| Crystal | Symmetry | System | Method | Remark | Result | experimental value |
|---|---|---|---|---|---|---|
| In3AlN4 | R3m | on the lattice of In3GaN4 | DFT-PBEsol | - | C$_{44}$ 51.18 GPa; Poisson's ratio (Hill) 0.306; aggregate compressional wave velocity V$_{P}$ 5.933 km/s; polycrystalline transverse sound velocity 3.135 km/s; Debye temperature from elastic wave velocities 428.3 K | - |
| CdSc$_{2}$S$_{4}$ | No. 82 | - | PET-MAD-S 1.6 (machine-learned potential) | - | C$_{44}$ 15.43 GPa; Poisson's ratio (Hill) 0.335; aggregate compressional wave velocity V$_{P}$ 3.711 km/s; polycrystalline transverse sound velocity 1.849 km/s; Debye temperature from elastic wave velocities 206.5 K | - |
| Ca6SnGeO2 | P4/mmm | - | PBE+D3(BJ) | doubtful | C$_{44}$ 53.58 GPa; Poisson's ratio (Hill) 0.178; aggregate compressional wave velocity V$_{P}$ 5.942 km/s; polycrystalline transverse sound velocity 3.718 km/s; Debye temperature from elastic wave velocities 441.0 K | - |
| Li$_{4}$InGe | No. 187 | - | PET-MAD-S 1.6 (machine-learned potential) | - | C$_{44}$ 3.98 GPa; Poisson's ratio (Hill) 0.307 | - |
| BiNiO$_{3}$ | No. 161 | - | DFT-PBE | - | C$_{44}$ 60.54 GPa; maximum local spin moment 0.647 Bohr magnetons; Poisson's ratio (Hill) 0.305; aggregate compressional wave velocity V$_{P}$ 4.700 km/s; polycrystalline transverse sound velocity 2.491 km/s; Debye temperature from elastic wave velocities 364.4 K | BiNiO3 (P-1): ordered moment = 1.76 μB (for Ni, 5 K, neutron powder diffraction) |
| ordered Cd$_{0.25}$Zn$_{0.75}$Se | No. 215 | - | DFT-PBEsol | - | C$_{44}$ 32.88 GPa | - |
| GaAl$_{3}$In$_{2}$N$_{6}$ | No. 156 | - | PET-MAD-S 1.6 (machine-learned potential) | - | C$_{44}$ 74.44 GPa; Poisson's ratio (Hill) 0.285; Vickers hardness (empirical model) 13.59 GPa; aggregate compressional wave velocity V$_{P}$ 7.545 km/s; polycrystalline transverse sound velocity 4.138 km/s; Debye temperature from elastic wave velocities 596.3 K | - |
| Bi$_{2}$S$_{3}$ | No. 166 | - | PET-OMat-S+D3(BJ) (machine-learned potential) | - | C$_{44}$ 17.52 GPa; Poisson's ratio (Hill) 0.273 | - |
| Hf$_{2}$AgIn | No. 99 | - | PET-OMat-S (machine-learned potential) | - | C$_{44}$ 51.89 GPa; Poisson's ratio (Hill) 0.321; aggregate compressional wave velocity V$_{P}$ 3.432 km/s; polycrystalline transverse sound velocity 1.763 km/s; Debye temperature from elastic wave velocities 212.3 K | - |
| Sc$_{2}$YAlN$_{4}$ | No. 123 | - | PET-OMat-S+D3(BJ) (machine-learned potential) | - | C$_{44}$ 143.2 GPa; Poisson's ratio (Hill) 0.196; aggregate compressional wave velocity V$_{P}$ 8.960 km/s; polycrystalline transverse sound velocity 5.511 km/s; Debye temperature from elastic wave velocities 801.2 K | - |
| Bi$_{2}$RuFeO$_{6}$ | No. 146 | - | MACE-MPA-0 (machine-learned potential) | - | C$_{44}$ 45.51 GPa | - |
| InAlAsSb | R3m | on the lattice of InGaAsSb | DFT-PBE | doubtful | C$_{44}$ 22.40 GPa; Poisson's ratio (Hill) 0.277; aggregate compressional wave velocity V$_{P}$ 4.188 km/s; polycrystalline transverse sound velocity 2.326 km/s; Debye temperature from elastic wave velocities 248.7 K | - |
| rock-salt InP | - | - | DFT-PBE | - | C$_{44}$ 26.18 GPa; Poisson's ratio (Hill) 0.295; aggregate compressional wave velocity V$_{P}$ 4.617 km/s; polycrystalline transverse sound velocity 2.490 km/s; Debye temperature from elastic wave velocities 298.8 K | InP (F-43m): Poisson's ratio = 0.292 (isotropic average of measured elastic constants), transverse speed of sound = 3.1 km/s; InP (cubic, F-43m): Debye temperature = 420 K (300 K); InP (zincblende, F-43m): longitudinal speed of sound = 5.13 km/s (300 K) |
| Ni$_{2}$Cu$_{3}$Al$_{3}$ | No. 187 | - | EAM (force field) | - | C$_{44}$ 15.93 GPa | - |
| YAlN$_{2}$ | No. 187 | - | SevenNet-l3i5+D3(BJ) (machine-learned potential) | - | C$_{44}$ 94.11 GPa; Poisson's ratio (Hill) 0.362 | - |
| Ru$_{2}$PtNi | No. 156 | - | PET-OMat-S (machine-learned potential) | - | C$_{44}$ 70.02 GPa; Poisson's ratio (Hill) 0.327; aggregate compressional wave velocity V$_{P}$ 5.229 km/s; polycrystalline transverse sound velocity 2.654 km/s; Debye temperature from elastic wave velocities 370.6 K | - |